Simulation summary

Crystal, Symmetry, measured, Theory, Result
Ca4Al2Sb2Se3, C2/m, -, HSE, calculated minimum direct band gap 1.66 eV; calculated energy gap including spin-orbit interaction 1.06 eV
BaY2SiO3N2, "Fmmm, orthorhombic", -, PBE0, calculated minimum direct band gap 3.81 eV; calculated energy gap including spin-orbit interaction 3.76 eV; volumetric mass density 5.85 g/cc; E_hull (compound itself excluded from the hull) 130 meV per atom
ordered In0.5Al1.5Te3, "P32, trigonal", -, r2SCAN+rVV10, calculated minimum direct band gap 1.50 eV
ordered In0.2Al0.8P, "Cmc21, orthorhombic", -, HSE, calculated minimum direct band gap 2.86 eV
RbCa2Th2Ti4VO16, "C2/c, monoclinic", -, HSE, calculated minimum direct band gap 1.62 eV
NiHf3S6, "P31m, trigonal", -, r²SCAN, calculated minimum direct band gap 0.96 eV
HgVO2(PO4), P21/c, -, HSE, calculated minimum direct band gap 4.87 eV; volumetric mass density 4.24 g/cc; E_hull (compound itself excluded from the hull) 10 meV per atom
Sr3PtSn2O9, "P21/c, monoclinic", -, HSE, calculated minimum direct band gap 2.80 eV
CsHgCl3, "P32, trigonal", -, r2SCAN+rVV10, calculated minimum direct band gap 1.75 eV
Mg3Mo2O9, "Pnma, orthorhombic", -, HSE, calculated minimum direct band gap 5.05 eV; calculated energy gap including spin-orbit interaction 5.02 eV
In4SbAsP2, I-4, -, HSE, calculated minimum direct band gap 0.75 eV; calculated energy gap including spin-orbit interaction 0.64 eV
niobia, "I4/m, tetragonal", "Nb2O5 (orthorhombic, Pbam): band gap = 3.5 eV", HSE, calculated minimum direct band gap 4.02 eV
lead metaborate, "R3c, rhombohedral", -, HSE, calculated minimum direct band gap 5.20 eV; calculated energy gap including spin-orbit interaction 4.66 eV
Al4GeO8, "C2/m, monoclinic", -, HSE, calculated minimum direct band gap 6.01 eV
Na2Sn2O3, "I213, cubic", -, r2SCAN+rVV10, calculated minimum direct band gap 0.38 eV
BaAl2Te4, "P2/m, monoclinic", -, HSE, calculated minimum direct band gap 2.59 eV; calculated energy gap including spin-orbit interaction 2.13 eV
CsSi13P3, "Pmmn, orthorhombic", -, HSE, calculated minimum direct band gap 0.95 eV
PbCu2O2, C2/c, "band gap = 1.7 eV (powder, optical measurement)", HSE, calculated minimum direct band gap 1.70 eV; calculated energy gap including spin-orbit interaction 1.46 eV
cubic lanthanum(III) oxide, -, "density = 5.898 g/cm³ (cubic); La2O3 (C-form, Ia-3): optical gap = 5.6 eV (film, onset of strong absorption, UV absorption edge)", HSE, calculated minimum direct band gap 5.11 eV; volumetric mass density 5.93 g/cc; E_hull (compound itself excluded from the hull) -484 meV per atom
Y3IrO6, "P21/c, monoclinic", -, HSE, calculated minimum direct band gap 3.80 eV; volumetric mass density 7.30 g/cc
RbBe2ScAl6V2O18, "R-3m, rhombohedral", -, HSE, calculated minimum direct band gap 4.37 eV
monoclinic NbO(PO4), P21/c, -, HSE, calculated minimum direct band gap 3.88 eV; calculated energy gap including spin-orbit interaction 3.88 eV; volumetric mass density 3.35 g/cc; E_hull (compound itself excluded from the hull) -44 meV per atom
potassium tetrachromate, "P21/c, monoclinic", -, HSE, calculated minimum direct band gap 3.31 eV
ilmenite-type MgGeO3, R-3, "density = 4.97 g/cm³ (ilmenite); MgGeO3 (Pbca): optical gap = 5.68 eV (polycrystal, 295 K, diffuse reflectance)", HSE06+D3, calculated minimum direct band gap 6.38 eV; calculated energy gap including spin-orbit interaction 6.25 eV; volumetric mass density 5.09 g/cc; E_hull (compound itself excluded from the hull) -3 meV per atom